[the learned potential PET-OMATPES, at its own relaxed structure and not DFT's] Lu2CoRuO6 [P21/m]: volume in a learned potential, at its own relaxed structure = 10.47 Å³ per atom, formation energy in a learned potential, at its own relaxed structures = -2.583 eV per atom, energy above rivals in a learned potential, at its own relaxed structures = 38 meV per atom
[the learned potential PET-MAD, at its own relaxed structure and not DFT's] BeAsN [Pnma]: volume in a learned potential, at its own relaxed structure = 11.94 Å³ per atom, formation energy in a learned potential, at its own relaxed structures = -0.418 eV per atom, energy above rivals in a learned potential, at its own relaxed structures = 260 meV per atom
[the learned potential PET-OMATPES, at its own relaxed structure and not DFT's] Co₄Ga₃Ge₂ [R3̄m]: volume in a learned potential, at its own relaxed structure = 12.59 Å³ per atom, formation energy in a learned potential, at its own relaxed structures = -0.127 eV per atom, energy above rivals in a learned potential, at its own relaxed structures = 44 meV per atom
[the learned potential PET-OMATPES, at its own relaxed structure and not DFT's] NaMnSbF6 [P-1]: volume in a learned potential, at its own relaxed structure = 16.02 Å³ per atom, formation energy in a learned potential, at its own relaxed structures = -2.747 eV per atom, energy above rivals in a learned potential, at its own relaxed structures = 45 meV per atom
[the learned potential PET-OMATPES, at its own relaxed structure and not DFT's] Zr2MnN [Cmcm]: volume in a learned potential, at its own relaxed structure = 16.05 Å³ per atom, formation energy in a learned potential, at its own relaxed structures = -1.040 eV per atom, energy above rivals in a learned potential, at its own relaxed structures = 60 meV per atom
[the learned potential PET-MAD, at its own relaxed structure and not DFT's] Li₂WTcO₆ [R3]: volume in a learned potential, at its own relaxed structure = 10.01 Å³ per atom, formation energy in a learned potential, at its own relaxed structures = -2.060 eV per atom, energy above rivals in a learned potential, at its own relaxed structures = 135 meV per atom
[the learned potential PET-OMATPES, at its own relaxed structure and not DFT's] Mn4As2N [I4/mmm]: volume in a learned potential, at its own relaxed structure = 15.10 Å³ per atom, formation energy in a learned potential, at its own relaxed structures = -0.440 eV per atom, energy above rivals in a learned potential, at its own relaxed structures = 60 meV per atom
[the learned potential PET-MAD, at its own relaxed structure and not DFT's] K₂W₄O₁₃ [Fmm2]: volume in a learned potential, at its own relaxed structure = 12.97 Å³ per atom, formation energy in a learned potential, at its own relaxed structures = -2.305 eV per atom, energy above rivals in a learned potential, at its own relaxed structures = 70 meV per atom
[the learned potential PET-OMATPES, at its own relaxed structure and not DFT's] U₂RuOs₂ [Cmcm]: volume in a learned potential, at its own relaxed structure = 17.01 Å³ per atom, formation energy in a learned potential, at its own relaxed structures = -0.094 eV per atom, energy above rivals in a learned potential, at its own relaxed structures = 155 meV per atom
[the learned potential PET-MAD, at its own relaxed structure and not DFT's] Rb₃Cu₂Ti₂Cl₁₃ [Pmm2]: volume in a learned potential, at its own relaxed structure = 25.89 Å³ per atom, formation energy in a learned potential, at its own relaxed structures = -1.760 eV per atom, energy above rivals in a learned potential, at its own relaxed structures = 24 meV per atom
[the learned potential PET-OMATPES, at its own relaxed structure and not DFT's] Fe₂Tl₂GeAs₄ [P4₂/mcm]: volume in a learned potential, at its own relaxed structure = 21.95 Å³ per atom, formation energy in a learned potential, at its own relaxed structures = 0.150 eV per atom, energy above rivals in a learned potential, at its own relaxed structures = 247 meV per atom
[the learned potential PET-OMATPES, at its own relaxed structure and not DFT's] MnNi2N [Pbcm]: volume in a learned potential, at its own relaxed structure = 10.15 Å³ per atom, formation energy in a learned potential, at its own relaxed structures = -0.231 eV per atom, energy above rivals in a learned potential, at its own relaxed structures = 66 meV per atom
[the learned potential PET-MAD, at its own relaxed structure and not DFT's] NaCu6SiAs2 [Cm]: volume in a learned potential, at its own relaxed structure = 16.74 Å³ per atom, formation energy in a learned potential, at its own relaxed structures = -0.040 eV per atom, energy above rivals in a learned potential, at its own relaxed structures = 136 meV per atom
[the learned potential PET-MAD, at its own relaxed structure and not DFT's] Li5SbO [C2/m]: volume in a learned potential, at its own relaxed structure = 16.43 Å³ per atom, formation energy in a learned potential, at its own relaxed structures = -1.148 eV per atom, energy above rivals in a learned potential, at its own relaxed structures = 132 meV per atom
[the learned potential PET-OMATPES, at its own relaxed structure and not DFT's] Np₃O₇ [P3̄m1]: volume in a learned potential, at its own relaxed structure = 13.65 Å³ per atom, formation energy in a learned potential, at its own relaxed structures = -3.333 eV per atom, energy above rivals in a learned potential, at its own relaxed structures = 131 meV per atom
[the learned potential PET-MAD, at its own relaxed structure and not DFT's] Ca₅Rh₉Pb₂B₂ [P6̄m2]: volume in a learned potential, at its own relaxed structure = 17.49 Å³ per atom, formation energy in a learned potential, at its own relaxed structures = -0.581 eV per atom, energy above rivals in a learned potential, at its own relaxed structures = -16 meV per atom
[the learned potential PET-OMATPES, at its own relaxed structure and not DFT's] Ca₂CoNi₂Rh [C2/m]: volume in a learned potential, at its own relaxed structure = 16.01 Å³ per atom, formation energy in a learned potential, at its own relaxed structures = -0.185 eV per atom, energy above rivals in a learned potential, at its own relaxed structures = 30 meV per atom
[the learned potential PET-MAD, at its own relaxed structure and not DFT's] ScCl₃ [P6₃/mcm]: volume in a learned potential, at its own relaxed structure = 28.57 Å³ per atom, formation energy in a learned potential, at its own relaxed structures = -2.382 eV per atom, energy above rivals in a learned potential, at its own relaxed structures = 72 meV per atom [expt.: ScCl3 (R-3): volume = 26.11 Å³/atom (293 K, diffraction), formation enthalpy = -925.1 kJ/mol, or -2.397 eV/atom (298 K)]
[the learned potential PET-OMATPES, at its own relaxed structure and not DFT's] Ti4Ni4Be2Si5 [I4/mmm]: volume in a learned potential, at its own relaxed structure = 12.33 Å³ per atom, formation energy in a learned potential, at its own relaxed structures = -0.702 eV per atom, energy above rivals in a learned potential, at its own relaxed structures = 8 meV per atom
[the learned potential PET-MAD, at its own relaxed structure and not DFT's] SrMgTiO₄ [Pnma]: volume in a learned potential, at its own relaxed structure = 14.34 Å³ per atom, formation energy in a learned potential, at its own relaxed structures = -3.213 eV per atom, energy above rivals in a learned potential, at its own relaxed structures = 122 meV per atom
[the learned potential PET-OMATPES, at its own relaxed structure and not DFT's] CrV₂MoO₆ [Pc]: volume in a learned potential, at its own relaxed structure = 10.32 Å³ per atom, formation energy in a learned potential, at its own relaxed structures = -2.329 eV per atom, energy above rivals in a learned potential, at its own relaxed structures = 59 meV per atom
[the learned potential PET-MAD, at its own relaxed structure and not DFT's] RePdPt₇Pb [I4/mmm]: volume in a learned potential, at its own relaxed structure = 15.92 Å³ per atom, formation energy in a learned potential, at its own relaxed structures = -0.100 eV per atom, energy above rivals in a learned potential, at its own relaxed structures = 32 meV per atom
[the learned potential PET-MAD, at its own relaxed structure and not DFT's] LiMo₃N₂S₄ [Cm]: volume in a learned potential, at its own relaxed structure = 15.69 Å³ per atom, formation energy in a learned potential, at its own relaxed structures = -0.851 eV per atom, energy above rivals in a learned potential, at its own relaxed structures = 43 meV per atom
[the learned potential PET-MAD, at its own relaxed structure and not DFT's] Pt₃TiTe₆ [P3̄1c]: volume in a learned potential, at its own relaxed structure = 24.26 Å³ per atom, formation energy in a learned potential, at its own relaxed structures = -0.508 eV per atom, energy above rivals in a learned potential, at its own relaxed structures = 80 meV per atom
[the learned potential PET-OMATPES, at its own relaxed structure and not DFT's] RbPdCrF₆ [F4̄3m]: volume in a learned potential, at its own relaxed structure = 15.25 Å³ per atom, formation energy in a learned potential, at its own relaxed structures = -2.549 eV per atom, energy above rivals in a learned potential, at its own relaxed structures = 44 meV per atom
[the learned potential PET-MAD, at its own relaxed structure and not DFT's] PdPtAg₂Zn₄ [P4/mmm]: volume in a learned potential, at its own relaxed structure = 14.69 Å³ per atom, formation energy in a learned potential, at its own relaxed structures = -0.326 eV per atom, energy above rivals in a learned potential, at its own relaxed structures = 38 meV per atom
[the learned potential PET-OMATPES, at its own relaxed structure and not DFT's] Bi2Mn3O8F2 [C2]: volume in a learned potential, at its own relaxed structure = 12.69 Å³ per atom, formation energy in a learned potential, at its own relaxed structures = -1.952 eV per atom, energy above rivals in a learned potential, at its own relaxed structures = 34 meV per atom
[the learned potential PET-OMATPES, at its own relaxed structure and not DFT's] Li₃LaCrN₃ [R3̄]: volume in a learned potential, at its own relaxed structure = 11.28 Å³ per atom, formation energy in a learned potential, at its own relaxed structures = -0.943 eV per atom, energy above rivals in a learned potential, at its own relaxed structures = 12 meV per atom
[the learned potential PET-MAD, at its own relaxed structure and not DFT's] IrPdAg2Cd4 [P4mm]: volume in a learned potential, at its own relaxed structure = 17.75 Å³ per atom, formation energy in a learned potential, at its own relaxed structures = -0.091 eV per atom, energy above rivals in a learned potential, at its own relaxed structures = 80 meV per atom
[the learned potential PET-MAD, at its own relaxed structure and not DFT's] K₂CuO₂ [P4₂/mbc]: volume in a learned potential, at its own relaxed structure = 20.35 Å³ per atom, formation energy in a learned potential, at its own relaxed structures = -0.995 eV per atom, energy above rivals in a learned potential, at its own relaxed structures = 221 meV per atom
[the learned potential PET-OMATPES, at its own relaxed structure and not DFT's] V₄NiSb₄ [P6₃/mmc]: volume in a learned potential, at its own relaxed structure = 19.77 Å³ per atom, formation energy in a learned potential, at its own relaxed structures = -0.176 eV per atom, energy above rivals in a learned potential, at its own relaxed structures = 58 meV per atom
[the learned potential PET-MAD, at its own relaxed structure and not DFT's] Ag₂W₃O₁₀ [Fmm2]: volume in a learned potential, at its own relaxed structure = 12.36 Å³ per atom, formation energy in a learned potential, at its own relaxed structures = -1.801 eV per atom, energy above rivals in a learned potential, at its own relaxed structures = 97 meV per atom